DFT results

beta-quartz SiO2, (0001) biaxial strain, ε = +1.5% | GW (G0W0@PBE) | calculated smallest direct gap: 8.908 eV [experiment: unstrained SiO2 (P42/mnm): optical gap 8.75 eV (single crystal, 290 K, optical absorption threshold)]